Calculated properties

Calculations on AuIn4P2 [#12] with SevenNet-0 (machine-learned potential) (remark: without LO-TO splitting) yield a top optical phonon of 257 cm⁻¹.
Calculations on Chevrel-phase Mo3S4 with SOGGA yield a volume of 18.4 Å³ per atom. Experiment gives Mo3S4 (R-3) a volume of 18.99 Å³/atom (diffraction).
Calculations on Ba2ZnAsSb [#36] (in the Sr2ZnAsSb lattice) with PBEsol+D3 (remark: doubtful: the gap is so narrow that the bands may be crossed or inverted) yield a computed band gap of 0.14 eV.
Calculations on SiS2 [#140] (in the SiSe2 lattice) with HSE06+BSE yield a binding energy of the lowest direct exciton of 1.584 eV and a refractive index at 589 nm with excitons of 2.030.
Calculations on Zr4Ir4Si3Ge [#6] (-3% [100] uniaxial strain) with PBEsol yield a density of states within about 0.4 eV of the Fermi level of 0.542 states/eV per atom, an energy relative to the unstrained cell of 11.95 meV/atom and a uniaxial stress, positive in tension of -8.022 GPa.
Calculations on FeMnNi3 [#63] (external pressure of 7.5 GPa) with r²SCAN yield a volume of 11.1 Å³ per atom.
With r2SCAN+D3(BJ), we obtain for C3FN [P21/m] (at 3 GPa) a computed smallest direct gap of 4.556 eV.
Calculations on Hf2ZrGeO8 [#65] with r²SCAN yield a computed band gap of 3.04 eV.
Calculations on Ti2ZrMoS8 [#10] (-1.5% [100] uniaxial strain) with rVV10 yield a longest distance from S to its first shell of neighbours of 2.541 Å and a mean transverse strain of 0.337 %.
Calculations on KV2S2O [#123] with r²SCAN yield a volume of 18.1 Å³ per atom.
With PET-MAD-S 1.6 (machine-learned potential), we obtain for Sr2Cu3O5 [#71] ((001) biaxial strain, ε = -2.25%) an energy relative to the unstrained cell of 9.137 meV/atom and a mean in-plane stress, positive in tension of -5.487 GPa.
Calculations on Ba2Cu2BiAs [P-6m2] (P-6m2 order with 50% unlike pairs) with SOGGA yield a density of states within about 0.4 eV of the Fermi level of 0.251 states/eV per atom.